Formula & Symmetry & Case & lab value & Functional & Remark & Result \\
\hline
ordered In₀.₅Ga₀.₅S₀.₅Te₀.₅ & Ima2 & - & - & DFT-LDA & - & calculated smallest valence-to-conduction band gap at the same k-point 0.389 eV \\
Pb₃Cl₄Br₂ & P-3m1 & - & - & r2SCAN meta-GGA & - & calculated smallest valence-to-conduction band gap at the same k-point 3.575 eV \\
W3MoO12 & I4mm & - & - & GW (G0W0 from r²SCAN) & - & calculated smallest valence-to-conduction band gap at the same k-point 1.137 eV \\
ordered MgS₀.₅Se₀.₂₅Te₀.₂₅ & P-4m2 & - & - & revTPSS & - & calculated smallest valence-to-conduction band gap at the same k-point 2.025 eV \\
selenium (Se) & P2₁ & - & Se (P3221): smallest direct gap = 1.95 eV (at an unstated temperature) & GW (G0W0 from r²SCAN) & - & calculated smallest valence-to-conduction band gap at the same k-point 0.919 eV \\
ordered AlP₀.₄As₀.₆ & I-4m2 & - & - & HSE06 hybrid DFT & - & calculated smallest valence-to-conduction band gap at the same k-point 2.271 eV; median of the energy distribution of optical transitions 5.554 eV \\
Pb5CdSe3Te3 & P3m1 & -4.5% biaxial strain in the (11-20) plane & - & HSE06 hybrid DFT & - & calculated smallest valence-to-conduction band gap at the same k-point 0.733 eV; hole conductivity effective mass (directional harmonic mean) 0.219 m0; direction-averaged in-plane stress σip (positive for tension) -4.143 GPa \\
Li₇BiO₆ & R3 & in the Li₇NbO₆ lattice & - & r2SCAN meta-GGA & - & calculated smallest valence-to-conduction band gap at the same k-point 3.178 eV \\
ordered In₀.₂₅Sc₀.₂₅Al₀.₅N & P3m1 & in the InGaAl₂N₄ lattice & - & GW (G0W0 from HSE06) & - & calculated smallest valence-to-conduction band gap at the same k-point 3.216 eV \\
AlGaN2 & P3m1 & +2.4% uniaxial strain along [0001] & - & HSE06@PBE & - & calculated smallest valence-to-conduction band gap at the same k-point 3.963 eV \\
Rb₂PbSe₂O₈ & R-3m & - & - & evGW0@r²SCAN & - & calculated smallest valence-to-conduction band gap at the same k-point 6.684 eV \\
Pb2CdSnS4 & P4mm & +1.5% biaxial strain in the (001) plane, other dimensions held & - & LAK & - & calculated smallest valence-to-conduction band gap at the same k-point 0.541 eV \\
C8H12 & C2/c & at 6 GPa & - & non-SCC DFTB+LJ (tight binding) & - & calculated smallest valence-to-conduction band gap at the same k-point 10.46 eV \\
cubic double perovskite Sr₂AlSbO₆ & - & - & - & GW (G0W0 from PBE) & - & calculated smallest valence-to-conduction band gap at the same k-point 4.330 eV \\
rhombohedral perovskite lanthanum aluminum oxide & - & (10-10) biaxial strain, ε∥ = +2%, ε⊥ = 0 & unstrained LaAlO3 (perovskite, R-3c): band gap = 5.6 eV & rev-vdW-DF2 & - & calculated smallest valence-to-conduction band gap at the same k-point 3.985 eV \\
zirconium diiodide (ZrI₂) & R3m & - & ZrI2 (α (β-MoTe2 type), P21/m): band gap = 0.1 eV (approximate, electrical) & HSE06+D3(BJ) & - & calculated smallest valence-to-conduction band gap at the same k-point 1.680 eV \\
In₃Al₂B₃P₈ & P222 & under biaxial strain of +2% in the (010) plane & - & HSE06 hybrid DFT & - & calculated smallest valence-to-conduction band gap at the same k-point 1.459 eV \\
C₇H₁₆F₃NO₃S & P-1 & at a pressure of 1 GPa & - & HSE06+D3 & - & calculated smallest valence-to-conduction band gap at the same k-point 8.192 eV \\
MgScAlHfO₆ & R3 & in the MgAlGaHfO₆ lattice & - & DD-r²SCANH & - & calculated smallest valence-to-conduction band gap at the same k-point 7.599 eV \\
silver indium diselenide (AgInSe₂) & P4₂/m & - & AgInSe2 (chalcopyrite, I-42d): band gap = 1.2 eV (298 K) & DD-r²SCANH & - & calculated smallest valence-to-conduction band gap at the same k-point 4.338 eV \\
Hf2Pd2GaBi & P-4m2 & - & - & BLYP & - & calculated smallest valence-to-conduction band gap at the same k-point 0.179 eV \\
Ba3SiS4O & R3m & at 1 GPa & - & HSE06 hybrid DFT & - & calculated smallest valence-to-conduction band gap at the same k-point 3.886 eV \\
ordered Si₀.₅Ge₀.₂₅Sn₀.₂₅ & Pmm2 & - & - & B3PW91 & - & calculated smallest valence-to-conduction band gap at the same k-point 1.395 eV \\
SrCaZnP₂ & Cmc2₁ & under biaxial strain of -2% in the (001) plane & - & PBEsol0 & - & calculated smallest valence-to-conduction band gap at the same k-point 2.409 eV \\
C₁₆H₆Cl₂N₄ & P2₁/c & at a pressure of 6 GPa & - & r²SCAN+D4 & - & calculated smallest valence-to-conduction band gap at the same k-point 1.504 eV \\
LiZrIrSi & F-43m & on the lattice of LiTiIrSi & - & r²SCANh & - & calculated smallest valence-to-conduction band gap at the same k-point 2.963 eV \\
Sr₃Mg₂P₄ & C2/m & under biaxial strain of +1% in the (100) plane & - & r2SCAN meta-GGA & doubtful: the gap is so narrow that the bands may be crossed or inverted & calculated smallest valence-to-conduction band gap at the same k-point 0.135 eV \\
CB4Cl6O & R3m & at 1.5 GPa & - & r²SCAN+D3(BJ) & - & calculated smallest valence-to-conduction band gap at the same k-point 4.458 eV \\
mercury(II) bromide (HgBr₂) & Cmc2₁ & at a pressure of 3 GPa & HgBr2 (Cmc21) at ambient pressure: band gap = 3.6 eV (diffuse reflectance) & DFT-LDA & - & calculated smallest valence-to-conduction band gap at the same k-point 1.426 eV \\
ordered Al₀.₅In₀.₅SiS₃ & P312 & - & - & HSE03 & - & calculated smallest valence-to-conduction band gap at the same k-point 2.933 eV \\
La₂BiScSe₆ & Fm-3m & at a pressure of 1 GPa & - & HSEsol & - & calculated smallest valence-to-conduction band gap at the same k-point 1.343 eV \\
LiH₂I & P2₁/m & under biaxial strain of +0.75% in the (001) plane & - & revPBE0 & - & calculated smallest valence-to-conduction band gap at the same k-point 6.714 eV \\